DFT results

Task: estimate the MS-PBEl result for WZnAl2 in Pmm2.
Answer: energy of formation -0.03 eV/atom

Task: estimate the PET-OMat-S (machine-learned potential) result for monoclinic Pb2Sn2HgS5 in Cm.
Answer: volume 26.5 Å³/atom

Task: estimate the PBE0 result for Ag2ZnSnSTe3 in Cm (+2% biaxial strain in the (001) plane, other dimensions held).
Answer: calculated band gap 0.99 eV

In the lab, unstrained Co2FeSi (L2_1 full Heusler, Fm-3m) shows an ordered moment of 2.6 μB (for Fe, 300 K, XMCD at L2).
Task: estimate the optPBE-vdW result for cubic Co2FeSi in Fm-3m (sheared by +5.4% between the [001] and [110] axes).
Answer: mean Fermi velocity 2.089 10⁵ m/s, spin polarisation near the Fermi level -68.50 %, largest spin moment on one atom 2.725 μB, energy relative to the unstrained cell 12.57 meV/atom and shear stress 6.550 GPa

Q: What does GGA-PBEsol give for rhombohedral Rb3NbSeTe3 in R3m?
A: The hole mass (harmonic mean over directions) is 0.808 m_e, the elastic constant C11 is 16.21 GPa, the elastic constant C12 is 10.38 GPa, the elastic constant C13 is 9.09 GPa and the elastic constant C33 is 23.86 GPa.

Task: estimate the LDA result for cubic Sr3SnS in Pm-3m.
Answer: longitudinal speed of sound in a polycrystal 4.291 km/s, transverse speed of sound in a polycrystal 2.540 km/s and elastic Debye temperature 259.7 K

Q: What does HSE give for hexagonal BaCo2Ge in P6_3/mmc (under 6 GPa pressure)?
A: The calculated band gap is 0.00 eV.

Task: estimate the r2SCAN+rVV10 result for rhombohedral Pd2NiIn4 in R-3m.
Answer: volume 19.9 Å³/atom

Q: What does MS-B86bl give for hexagonal V2MoSe6 in P-6m2?
A: The net moment is 0.22 μB/atom.

Task: estimate the HSE03 result for kotulskite (PdTe) in P63/mmc.
Answer: density of states within about 0.2 eV of the Fermi level 0.387 states/eV per atom and mean Fermi velocity 6.720 10⁵ m/s

Task: estimate the HSE result for RhCoRu2Ni2 in Cm (at 16 GPa) (remark: doubtful: the cell isn't fully relaxed).
Answer: volume 11.9 Å³/atom

Q: What does PET-OMat-S (machine-learned potential) give for orthorhombic AuCd2 in Immm?
A: The volume is 20.6 Å³/atom.

Task: estimate the GGA-PBEsol result for cubic Pt7Ag in Fm-3m.
Answer: lowest optical phonon at the zone centre (negative if imaginary) 90.78 cm⁻¹

Q: What does LDA give for hexagonal Nb4AlGeC2 in P-6m2 (remark: doubtful: it includes the strain energy of another functional's geometry)?
A: The energy of formation is -0.59 eV/atom.

Task: estimate the AM05 result for monoclinic CaSF in C2/m.
Answer: shear modulus (Hill average) 19.71 GPa, Young's modulus (Hill average) 52.60 GPa, Poisson's ratio (Hill average) 0.335, longitudinal speed of sound in a polycrystal 5.370 km/s and transverse speed of sound in a polycrystal 2.678 km/s

Task: estimate the HSE result for monoclinic V2TaC2 in C2/c.
Answer: calculated band gap 0.00 eV